Simulation summary

Crystal & Space group & Case & Functional & Remark & Result & measured \\
\hline
Cu2HgPbS3Se & No. 1 & P1 order with 50% unlike pairs & HSE06 hybrid DFT & doubtful: it includes the strain energy of another functional's geometry & energy relative to the Cm order 14.41 meV/atom & - \\
Zn4CoIr7 & No. 5 & - & r2SCAN meta-GGA & - & net moment 0.21 μB/atom & - \\
Hf4N & No. 64 & - & GAM & - & density of states within about 0.2 eV of the Fermi level 0.518 states/eV per atom & - \\
CdHgOTe & No. 81 & -0.75% biaxial strain in the (001) plane & r2SCAN meta-GGA & - & strain normal to the (001) plane 1.183 % & - \\
IrSbTe & No. 31 & - & HSE06 hybrid DFT & - & onset of strong absorption (10 per μm) 1.945 eV; reflectance at 589 nm 46.52 %; refractive index at 589 nm 5.171; extinction coefficient at 589 nm 0.771; refractive index at 193 nm 1.755; extinction coefficient at 193 nm 2.482 & - \\
RhIn3 & No. 136 & at 4 GPa & GGA-PBEsol & - & volume 20.8 Å³/atom & - \\
Cr3Au5 & No. 65 & -1.5% biaxial strain in the (001) plane & PBEsol+DMFT & not the ground state & largest lasting moment of a d shell in the paramagnet 4.407 μB; largest instantaneous moment of a d shell 4.481 μB & - \\
Cs2ScI5 & No. 123 & -0.75% uniaxial strain along [001] & DSH & - & calculated smallest direct gap 4.717 eV & - \\
ScAgIn2 & No. 225 & - & WC & - & energy of formation -0.24 eV/atom & - \\
Ni2AgIn2 & P3m1 & - & HSE06 hybrid DFT & - & density of states within about 0.2 eV of the Fermi level 0.417 states/eV per atom; shear modulus (Hill average) 33.84 GPa; Young's modulus (Hill average) 91.62 GPa; elastic constant C11 151.3 GPa; elastic constant C12 92.29 GPa; elastic constant C13 69.54 GPa & - \\
Na2H11PO8 & Pmn21 & +3% uniaxial strain along [100], other dimensions held & PET-OMat-S+D3(BJ) (machine-learned potential) & - & energy relative to the unstrained cell 1.506 meV/atom; uniaxial stress, positive in tension 1.579 GPa & - \\
Sr4Mg4Ga3Sn & No. 6 & - & r2SCAN meta-GGA & - & volume 27.9 Å³/atom & - \\
GdScO3 & No. 194 & - & r2SCAN meta-GGA & - & volume 13.9 Å³/atom & GdScO3 (Pnma): volume = 12.47 Å³/atom (diffraction) \\
Zn3HfSnO7 & I4mm & - & HSE06 hybrid DFT & - & calculated band gap 0.00 eV & - \\
Fe3Co4Ni5 & No. 25 & - & GGA-PBEsol & - & energy of formation -0.04 eV/atom & - \\
Cu3Bi & No. 139 & - & GGA-PBEsol & - & density of states within about 0.2 eV of the Fermi level 0.331 states/eV per atom; mean Fermi velocity 8.887 10⁵ m/s; energy relative to the P63/mmc structure 99.96 meV/atom & - \\